Simulation summary

Q: What does GGA-PBEsol give for theta-Ni2Si (P63/mmc)?
A: The mean atomic volume is 10.7 Å³/atom.
Experimentally, it has a volume of 10.51 Å³/atom (diffraction).